Simulation summary

r2SCAN predicts that In$_{\mathrm{Ti}}$ in orthorhombic cadmium metatitanate (No. 26) (substituted fraction x = 1/8) has a calculated largest spacing between adjacent energy levels near the Fermi level of 2.845 eV and a calculated gap between the highest occupied and lowest unoccupied levels of 0.000 eV. Measurements on undoped CdTiO3 (Pnma) find a band gap of 2.8 eV (powder, diffuse reflectance).
HISS predicts that hexagonal ScAuIn (11$\bar{2}$0) (No. 187) (9.3 Å thick film) (remark: doubtful: it includes the strain energy of another functional's geometry) has a specific surface energy of 1.32 J m⁻².
HISS+SOC predicts that monoclinic Ba$_{2}$HgPSb (No. 11) has a calculated electronic band gap of 0.84 eV.
HSE06 predicts that rhombohedral Ta$_{3}$Nb$_{3}$Pt$_{2}$ (10$\bar{1}$0) (No. 155) (8.4 Å thick film) has a DOS within ~0.2 eV of E$_{F}$ of 0.726 states/eV per atom.
HISS predicts that Va$_{\mathrm{O}}^{0}$ in rhombohedral NiTeO$_{2}$ (No. 166) (32-atom supercell) has a net spin magnetisation per cell of 1.379 μB and a largest local magnetic moment (spin contribution) of 1.760 μB.
HSE06+D3 predicts that an isolated sheet of rhombohedral In$_{2}$S$_{2}$Se (No. 166) (2 ML) (remark: doubtful: the cells may differ in a second way, such as a distortion that only some of them made, so their differences needn't come from the stated change) has an electron affinity of 5.15 eV.
OFR2 gives cubic MnCoCuAl (No. 216) a calculated electronic band gap of 0.00 eV.
r2SCAN gives CaV2O5 (P21/m) a largest local magnetic moment (spin contribution) of 0.695 μB.
r2SCAN gives tetragonal Y$_{2}$CoNi$_{3}$Si$_{3}$Ge (No. 115) a DOS within ~0.4 eV of E$_{F}$ of 0.422 states/eV per atom, an electron spin polarization in an energy window around E$_{F}$ of 3.97 %, a largest local magnetic moment (spin contribution) of 1.002 μB and a mixing energy relative to Y$_{2}$CoNi$_{3}$Ge$_{4}$ and Y$_{2}$CoNi$_{3}$Si$_{4}$ in the P$\bar{4}$m2 structure of 8.250 meV per atom.
PET-MAD-S 1.6 (machine-learned potential) gives orthorhombic TiIr$_{2}$ (No. 65) (remark: without LO-TO splitting) a highest Γ-point phonon frequency of 335 1/cm.
rev-vdW-DF2 gives the (110) surface of Nb5W3 (P4/mmm) (11.4 Å film) a work function of 4.74 eV.
HSE06 gives Va$_{\mathrm{Zr}}^{0}$ in trigonal HfZrAsP (No. 164) (32-atom supercell) a DOS within ~0.4 eV of E$_{F}$ of 0.307 states/eV per atom.